- CrAsS4, 2D sheet, strained +0.75% along both in-plane axes: SCAN (remark: not the ground state) highest spin magnetic moment among all atomic sites 2.916 μB
- 2H delafossite GaCuO2: r²SCANh calculated bandgap 1.91 eV; vs expt.: GaCuO2 (delafossite): optical gap 3.6 eV (direct absorption edge)
- Sn3HfO8 (C222): mBJ (remark: doubtful) hole conductivity effective mass (directional harmonic mean) 3.464 m0
- PtNiCu2 (C2/m), -1.5% biaxial strain in the (010) plane: DFT (PBE) D(E_F) 0.590 states/eV per atom, Fermi velocity averaged over the Fermi surface 4.587 10⁵ m/s, strain-induced change in total energy 5.512 meV atom⁻¹, mean biaxial stress (tension positive) -4.852 GPa
- SnSi3Ge4 (Cm), under biaxial strain of -1.5% in the (100) plane: r2SCAN meta-GGA strain-induced change in total energy 6.307 meV atom⁻¹, mean biaxial stress (tension positive) -2.978 GPa
- Bi2Sn6AuNi (C2), under biaxial strain of -0.75% in the (010) plane: PET-OMat-S (machine-learned potential) atomic volume 25.8 Å³ per atom
- WMoS2Se2 (P-6m2), -4.5% biaxial strain in the (0001) plane: PBE+D3(BJ) strain-induced change in total energy 67.41 meV atom⁻¹, mean biaxial stress (tension positive) -13.92 GPa
- WO3 (Pm-3m): PET-OMAD-S (machine-learned potential) bulk modulus B 234 GPa; vs expt.: WO3 (P21/c): bulk modulus 27 GPa
- Al2MnTe4 (Fmm2), under biaxial strain of -2.4% in the (001) plane: DFT (PBEsol) highest spin magnetic moment among all atomic sites 3.967 μB
- Co3Fe2 (I4/mmm): DFT (PBE) magnetization M 1.97 μ_B/atom
- SnSiO4 (Cmmm), under biaxial strain of +2.4% in the (010) plane: DFT (PBE) calculated bandgap 1.22 eV
- GeSe, 2D sheet, uniaxially strained by +2.25% along a shortest lattice vector: DFT (PBEsol) strain-induced change in total energy 2.413 meV atom⁻¹, σ_2D (uniaxial, tensile positive) 0.887 N/m
- 4H-Ge (P6_3/mmc): r2SCAN meta-GGA atomic volume 22.9 Å³ per atom; vs expt.: Ge (Fd-3m): volume 22.64 Å³/atom (298 K, diffraction)
- NbV3CsO9 (Pmn2_1): PBE+U highest spin magnetic moment among all atomic sites 1.080 μB
- β-Si3N4 (P63/m), started as P63: DFT (PBE) E_f -1.10 eV atom⁻¹; vs expt.: formation enthalpy -828 kJ/mol, or -1.226 eV/atom (powder, 298.15 K, fluorine combustion calorimetry)
- InSb3Se3Te3, 2D sheet, same cell size and shape as BiSb3Se3Te3: r2SCAN meta-GGA (remark: doubtful) E_vac − E_CBM 4.82 eV